Calculated properties

compound & symmetry & system & measured & theory & remark & result \\
\hline
Nb$_{5}$Te$_{4}$ & I4/m, #87 & - & volume = 21.63 Å³/atom (diffraction) & DFT-PBEsol & - & volume 21.3 Å³/atom \\
W2MoN3 & P-6m2 & neutral B interstitial, under +2% of biaxial strain in the (0001) plane, 24-atom cell & - & DFT-PBE & - & density of states within about 0.4 eV of the Fermi energy 0.393 states/eV per atom \\
BN & Fmm2, #42 & two-dimensional (2D) nanosheet, 1 layer thick & - & r2SCAN+rVV10 & - & E$_{vac}$ − E$_{VBM}$ 6.05 eV \\
RhAlO3 & P63/mmc & - & - & DFT-PBEsol & - & calculated maximum gap around the Fermi energy 1.652 eV; calculated HOMO-LUMO gap 1.652 eV \\
CoPd & P$\bar{6}$m2, #187 & (11$\bar{2}$0) facet, film thickness 5.3 Å & - & DFT-PBEsol & - & mean distance to the closest neighbouring atom 2.397 Å; film thickness (nucleus to nucleus) 4.109 Å; smallest interatomic separation 2.293 Å \\
ordered Mg$_{0.5}$Cd$_{0.5}$S & P4/mmm, #123 & (110) facet, film thickness 13.3 Å & - & DFT-PBE & doubtful: it includes the strain energy of another functional's geometry & surface energy γ 0.27 J m-2 \\
LaCuOS & P4/nmm, #129 & Cl replacing S, 1/8 substitution & - & DFT-r2SCAN & - & substitutional energy 0.94 eV \\
SiC & P3m1, #156 & (11$\bar{2}$0) facet, film thickness 6.2 Å & SiC (hexagonal, P63mc): mean surface energy = 3 J/m² & non-SCC DFTB (tight binding) & - & surface energy γ 2.44 J m-2 \\
As$_{2}$Se$_{3}$ & P2$_{1}$/c, #14 & - & - & PBE+D3(BJ) & - & avg. interlayer spacing 4.848 Å \\
Na$_{3}$I$_{2}$Cl & C2/c, #15 & - & - & DFT-PBEsol & - & mean nearest-neighbour (NN) distance of chlorine for a coordination number of 6 2.948 Å; mean nearest-neighbour (NN) distance of iodine for a coordination number of 6 3.157 Å \\
B2 CoFe & Pm$\bar{3}$m, #221 & - & ordered moment = 2.9 μB (for Fe, ordered alloy, neutron diffraction and magnetometer) & PW91 & - & largest atomic spin magnetic moment 2.790 μ_B \\
ordered Mg$_{0.4}$Hg$_{0.2}$Zn$_{0.4}$Te & R3m, #160 & - & - & DFT-PBE & - & softest optical mode frequency at q = 0 (negative if unstable) 16.78 cm^-1 \\
ordered SnS$_{1.25}$Se$_{0.75}$ & R3m, #160 & Sb replacing Sn (next to 3 S and 3 Se), x_Sb = 12.5% & - & DFT-r2SCAN & - & lattice parameter a 7.497 Å; c 18.57 Å; ⟨d$_{NN}$⟩ (dopant site, 6-fold coordination) 2.697 Å; ΔV$_{atom}$/V$_{atom}$ 0.345 % \\
Si6Ge5Sn & P3m1 & neutral Si vacancy (site 2 of 6), 36-atom cell & - & DFT-PBE & doubtful & net magnetic moment of the simulation cell (spin only) 0.221 μ_B; largest atomic spin magnetic moment 0.020 μ_B \\
Ge2SSe3 & C2 & - & - & DFT-r2SCAN & - & lattice parameter a 10.97 Å; cell parameter along the b axis 5.948 Å; c 5.848 Å; β angle of the conventional unit cell 121.1 ° \\
ScInO$_{3}$ & R$\bar{3}$, #148 & (0001) facet, film thickness 19.1 Å & - & DFT-r2SCAN & - & surface energy γ 1.37 J m-2 \\
2H-SnS2 & P-3m1 & sheet, 4 layers & SnS2 (P-3m1): electron affinity = 4.2 eV & PBEsol+D3(BJ) & - & electron affinity 5.19 eV \\
La2FeAlO6 & R-3 & - & - & DFT-PBE & not the ground state; without LO-TO splitting & highest-frequency Γ mode without LO–TO splitting 679 cm^-1 \\
BiSb$_{3}$Se$_{4}$Te$_{2}$ & - & neutral Bi-on-Se antisite (site 2 of 4) in a sheet, simulation box of 20 atoms & - & DFT-r2SCAN & - & net magnetic moment of the simulation cell (spin only) 1 μ_B; largest atomic spin magnetic moment 0.169 μ_B \\
ZrSSe & P3m1, #156 & - & - & SevenNet-l3i5 (machine-learned potential) & doubtful: it includes the strain energy of another functional's geometry & formation energy from the elements -1.41 eV/atom \\
ordered Na$_{0.5}$Li$_{0.5}$NbO$_{3}$ & R3, #146 & - & - & DFT (LDA) & - & lattice parameter a 5.231 Å; c 14.48 Å \\
Li$_{2}$TiWO$_{6}$ & R3, #146 & neutral Li-on-Ti antisite, simulation box of 40 atoms & - & DFT-PBE & - & net magnetic moment of the simulation cell (spin only) 3 μ_B; largest atomic spin magnetic moment 0.609 μ_B \\
ilmenite KSbO$_{3}$ & - & - & - & DFT-r2SCAN & - & calculated E$_{g}$ 3.21 eV \\
Hf$_{3}$Sb & P6$_{3}$/mmc, #194 & (0001) facet, film thickness 5.1 Å & - & DFT-PBE & - & density of states within about 0.2 eV of the Fermi energy 1.134 states/eV per atom \\